With Stillinger-Weber (force field), we obtain for Zn4SSe2Te (space group Pmm2) a cell volume per atom of 23.6 Å³ per atom.
With PBE+D3(BJ), we obtain for LaSbN2I2 (space group Pmm2, no. 25) (at 4 GPa) a cell volume per atom of 24.2 Å³ per atom.
Calculations on rutile NbO2 (space group P4_2/mnm, no. 136) with PET-OMat-S (machine-learned potential) (remark: without LO-TO splitting) yield a highest phonon wavenumber at q = 0 (without LO–TO splitting) of 679 cm^-1.
With MACE-MPA-0 (machine-learned potential), we obtain for Al3PAsSb (space group Imm2) a lowest q = 0 optical phonon frequency ν_opt (minus sign if imaginary) of 79.99 cm^-1.
Calculations on HfSi7C8 (space group P3m1, no. 156) with GFN1-xTB (tight binding) yield a cell volume per atom of 11.9 Å³ per atom.
With PBEsol, we obtain for CaCo2ZrO6 (calcium cobalt zirconium oxide) (space group R32, no. 155) a cell volume per atom of 9.6 Å³ per atom.
With mBJ, we obtain for Ge3Si3N8 (space group P-6, no. 174) a CBM effective mass of 0.38 m₀.
With PBE, we obtain for an isolated sheet of GeS (on the lattice of GeSe) (remark: without LO-TO splitting) a highest phonon wavenumber at q = 0 (without LO–TO splitting) of 343 cm^-1.
With PBE+D3, we obtain for InGa3S4 (space group P3m1) a CBM effective mass of 0.18 m₀.
With r2SCAN+D3(BJ), we obtain for phenacite-type Ge3N4 a calculated band gap of 2.75 eV.
With LDA, we obtain for Zn2Ge (zinc germanide) (space group Fm-3m, no. 225) a lowest q = 0 optical phonon frequency ν_opt (minus sign if imaginary) of 126.1 cm^-1.
With LDA, we obtain for KLaO2 (potassium lanthanum oxide) (space group R-3m, no. 166) (+3.6% biaxial strain in the (10-10) plane, other dimensions held) (remark: doubtful) a CBM effective mass of 0.50 m₀.
With PBEsol, we obtain for ZrCrN2 (zirconium chromium nitride) (space group P-3m1, no. 164) (remark: not the ground state) a total magnetic moment per atom of 0.58 μB per atom.
Calculations on MgZn3O4 (magnesium zinc oxide) (space group Cc, no. 9) with GLLB-SC yield a m_h* (harmonic average over directions) of 0.850 m₀.
With LDA, we obtain for Pt (space group Fm-3m, no. 225) a cell volume per atom of 14.9 Å³ per atom. In experiments on it, the volume is 15.08 Å³/atom (diffraction).
Calculations on MgSiN2 (space group P3m1, no. 156) with HSEsol yield a calculated band gap of 2.73 eV. Experiment gives MgSiN2 (Pna21) a band gap of 5.6 eV (X-ray emission and absorption).